{"compound": "orthorhombic O2 Si1", "space_group": "Pna2₁", "system": "under uniaxial strain of -0.75% in the [001] direction", "method": "PET-MAD-S 1.6 (machine-learned potential)", "atomic volume [Å³ per atom]": 15, "observed": "unstrained O2 Si1 (P3221): volume = 12.55 Å³/atom (diffraction)"}
{"compound": "In", "space_group": "C2/m", "method": "WC", "density of states within about 0.4 eV of the Fermi energy [states/eV per atom]": 0.472}
{"compound": "LaBiAl2O6", "space_group": "R32", "method": "PBEsol", "CBM effective mass [m_0]": 0.31}
{"compound": "rhombohedral Ge1 Si7", "space_group": "R3m", "system": "under uniaxial strain of +3% in the [0001] direction", "method": "PBEsol", "unit-cell parameter a [Å]": 3.843, "unit-cell parameter c [Å]": 38.94, "volumetric mass density [g/cc]": 2.692, "mean nearest-neighbor separation [Å]": 2.372, "shortest Si–neighbor distance in the first coordination shell [Å]": 2.366, "longest Si–neighbour distance in the first coordination sphere [Å]": 2.446}
{"compound": "ScZnAlO4", "space_group": "R3m", "system": "-3.6% biaxial strain in the (0001) plane, other dimensions held", "method": "PBEsol", "average in-plane stress (tensile positive) [GPa]": -18.21}
{"compound": "trigonal Al1 N3 Sc1 Y1", "space_group": "P3m1", "method": "r2SCAN", "remark": "doubtful: it includes the strain energy of another functional's geometry", "formation enthalpy [eV atom⁻¹]": -1.7}
{"compound": "MgAuGa", "space_group": "P-62m", "system": "+2% biaxial strain in the (11-20) plane", "method": "PBEsol", "calculated E_gap [eV]": 0.0}
{"compound": "rhombohedral Al1 Ga2 O6 Sc1", "space_group": "R3", "method": "PBE", "calculated E_gap [eV]": 3.8}